tetragonal Ni3Be2 (I4/mmm, No. 139)
functional: r²SCAN
elastic shear modulus: 102 GPa
E: 263 GPa

orthorhombic LiNiN (Pmc21, No. 26)
functional: r²SCAN
V/N: 12.7 Å³/atom

orthorhombic CdGaON (Pca21, No. 29)
functional: DD-r²SCANH with spin-orbit coupling
Eg^dir − Eg (DD-r2SCANH): 0.00 eV

triclinic Sr7GdMn8Se8O48 (P1, No. 1)
functional: r²SCAN+U
enthalpy of formation: -1.79 eV atom⁻¹

monoclinic NaTlAs4O12 (C2/m, No. 12)
functional: r²SCAN+rVV10
volumetric mass density: 6.03 g/cm^3
energy above the convex hull of competing phases: -53 meV per atom
cohesive energy per atom: 4.16 eV atom⁻¹

hexagonal Nb2S3 (P-6m2, No. 187)
functional: r²SCAN
elastic shear modulus: 28 GPa
E: 70 GPa

2H-MoS2
functional: r²SCAN+D4
magnetic moment per atom: 0.00 μB per atom

monoclinic FeTaO4 (P2/c, No. 13)
functional: HSE06
enthalpy of formation: -2.46 eV atom⁻¹

cubic Co2GaAl (Fm-3m, No. 225)
functional: r²SCAN
computed bandgap energy: 0.00 eV

rhombohedral Au3AsS3 (R3c, No. 161)
functional: r²SCAN
volumetric mass density: 8.14 g/cm^3
energy above the convex hull of competing phases: 25 meV per atom
cohesive energy per atom: 3.26 eV atom⁻¹

fcc Hg (Fm-3m), no spin
functional: r²SCAN
V/N: 27.6 Å³/atom
lab value: Hg (P21/c): volume = 45.13 Å³/atom (diffraction)

Sr3In2Ge3O12 (Ia-3d)
functional: r²SCAN+rVV10
V/N: 13.3 Å³/atom

cubic Ge4Re3Te3 (Im-3m, No. 229)
functional: r²SCAN+rVV10
elastic shear modulus: 107 GPa
E: 257 GPa

cubic Mn2WSi(331) surface (Fm-3m, No. 225), spin-unpolarized
functional: r²SCAN
electron work function: 4.63 eV

rhombohedral CdTi4(AsO4)6 (R-3, No. 148)
functional: an optimally tuned hybrid (PBE-based, with a spin-orbit correction)
computed direct–fundamental bandgap difference (optimally tuned hybrid functional): 0.00 eV

monoclinic Sr2InRuO6 (P21/c, No. 14)
functional: r²SCAN
volumetric mass density: 6.21 g/cm^3
energy above the convex hull of competing phases: -19 meV per atom
cohesive energy per atom: 5.15 eV atom⁻¹

monoclinic KMgAl3TiSi2O12 (C2, No. 5)
functional: HSE06
computed bandgap energy: 5.12 eV

orthorhombic Hf2N2Te (Immm, No. 71)
functional: HSEsol
computed bandgap energy: 1.26 eV

hexagonal Y2CSe (P63/mmc, No. 194)
functional: r²SCAN
enthalpy of formation: -1.40 eV atom⁻¹

BiInO2(OH)2 (Cm)
functional: r²SCAN+rVV10
enthalpy of formation: -1.33 eV atom⁻¹

rhombohedral Sr4Ru3O12(0001) surface (R-3, No. 148)
functional: RPBE
remark: on (0001), next to O and Sr
RPBE energy barrier for dissociative chemisorption of H2(g): 0.82 eV
RPBE energy of the H2 dissociation transition state relative to the gas-phase molecule and clean surface: 0.82 eV

orthorhombic YFe11Si (Imm2, No. 44)
functional: PBEsol
magnetic moment per atom: 1.56 μB per atom

monoclinic Sr3SnI2 (C2/m, No. 12)
functional: r²SCAN+rVV10
volumetric mass density: 4.37 g/cm^3
cohesive energy per atom: 3.37 eV atom⁻¹

cubic Cs2Ge2O3 (I213, No. 199)
functional: r²SCAN+rVV10
elastic shear modulus: 19 GPa
E: 49 GPa